DFT results

According to DFT (LDA), tetragonal Y2AuSi2 [P4/mbm] has a calculated band-gap energy of 0.00 eV.
At the HISS level, N substituting for C (site 1 of 2) in Nb2TiC3 [C2/m] (1 in 18) shows a density of electronic states g(E) within roughly 0.4 eV on either side of the Fermi level of 0.231 states/eV per atom.
At the DFT-r2SCAN level, monoclinic CdGa4Sb4S [Cm] shows a mean atomic volume of 28.2 Å3/atom.
According to DFT-HSE06, W replacing Sc in zircon-type ScVO4 (1/6 substitution) has a calculated width of the largest electronic gap close to EF of 1.909 eV, a calculated energy of the lowest unoccupied state relative to the highest occupied state of 0.980 eV, a total spin moment per cell of 3 μ_B and a largest atomic spin magnetic moment of 1.278 μ_B. Experimentally, undoped ScVO4 (I41/amd) has an optical gap of 3.49 eV (77 K, lowest band of the luminescence excitation spectrum).